Calculated properties

- C₁₈H₁₀Cl₂ (space group P1̄), pressure: 2 GPa: r2SCAN+D3(BJ) (remark: without LO-TO splitting) top optical phonon 3220 cm⁻¹
- C4H8N10O8 (space group P-1), -1.6% biaxial strain in the (010) plane: rVV10 volume 9.5 Å³ per atom [measured: unstrained C4H8N10O8 (P-1): volume = 9.79 Å³/atom (296 K, diffraction)]
- ScRh₄In₃ intermetallic (space group R3̄m), shear strain of +6.75% between the [11̄00] and [0001] directions: HSEsol energy relative to the unstrained cell 17.80 meV/atom, shear stress 5.356 GPa
- rhombohedral S (space group R3̄), pressure: 1 GPa: rev-vdW-DF2 (remark: without LO-TO splitting) top optical phonon 436 cm⁻¹ [measured: S (R-3) at ambient pressure: highest zone-centre phonon = 471 cm⁻¹ (183 K, Raman)]
- CuPd₄In intermetallic (space group Cmmm): DFT-r2SCAN density of states within about 0.2 eV of the Fermi level 0.360 states/eV per atom, shear modulus (Hill average) 48.46 GPa, Young's modulus (Hill average) 132.2 GPa, Poisson's ratio (Hill average) 0.364, longitudinal speed of sound in a polycrystal 4.527 km/s, transverse speed of sound in a polycrystal 2.093 km/s
- Ti₈MgPdZn₂ intermetallic (space group I4/mmm): DFT-PBEsol calculated band gap 0.00 eV
- Pb₅SiC₄ (space group Cm): DFT-PBEsol density 8.366 g/cm³, mean distance to the nearest neighbour 2.042 Å, lattice constant a 12.47 Å, lattice constant b 3.434 Å, lattice constant c 10.36 Å, β of the conventional cell 95.62 °
- NbSn₂ intermetallic (space group Fddd): DFT-PBEsol bulk modulus 109 GPa
- Sr₂NiAu intermetallic (space group P6₃/mmc): DFT-HSE06 calculated band gap 0.00 eV
- ZrSn₃SSe₇ (space group P3m1): r2SCAN+D3(BJ)-ATM+SOC mean electron mass 0.52 electron masses
- CoCu4Al7 (space group Cmm2): DFT-r2SCAN lattice constant a 4.644 Å, lattice constant b 8.347 Å, lattice constant c 8.520 Å, density 5.048 g/cm³, mean distance to the nearest neighbour 2.404 Å
- KCNS (space group Pbcm), +3% uniaxial strain along [100], other dimensions held: SCAN (remark: doubtful) hole mass (harmonic mean over directions) 1.584 m_e
- C₂H₈BrN (space group C2/m): HSE06+BSE binding energy of the lowest direct exciton 1.404 eV, energy of the lowest bright exciton 4.895 eV, refractive index at 589 nm with excitons 1.793
- Ga3Al5N7As (space group P3m1): vdW-DF2 energy of formation -0.92 eV per atom
- hafnium chloride HfCl₄ (space group P2/c), (001) biaxial strain, ε = +1%: rev-vdW-DF2 mean electron mass 2.57 electron masses
- scandium iron antimonide ScFeSb (space group P6₃mc): DFT-HSE06 calculated band gap 0.00 eV
- Fe₂WCSn (space group P4/mmm), (001) biaxial strain, ε = +1%: HISS net moment 0.83 μB per atom
- Cd5SnS5Se (space group P3m1): MACE-MPA-0 (machine-learned potential) energy of formation -0.49 eV per atom
- Pt₂NiAl₃ intermetallic (space group P4/mmm): DFT (LDA) volume 13.2 Å³ per atom
- indium thallium fluoride InTlF₆ (space group R3̄): DFT-HSE06 (remark: doubtful: two programs disagree under PBEsol) hole mass (harmonic mean over directions) 1.326 m_e
- InGa₆N₄As₃ (space group R3m): DFT-r2SCAN density of states within about 0.4 eV of the Fermi level 0.090 states/eV per atom
- cesium barium fluoride Cs₂BaF₄ (space group I4/mmm): DFT-r2SCAN volume 27.1 Å³ per atom
- BaAl2HfO6 (space group R-3): DFT-PBEsol elastic constant C33 187.8 GPa, elastic constant C44 25.77 GPa, Poisson's ratio (Hill average) 0.292, longitudinal speed of sound in a polycrystal 5.887 km/s, transverse speed of sound in a polycrystal 3.191 km/s, elastic Debye temperature 438.3 K
- TaIr₂ intermetallic (space group Cmmm): DFT-PBEsol volume 15.1 Å³ per atom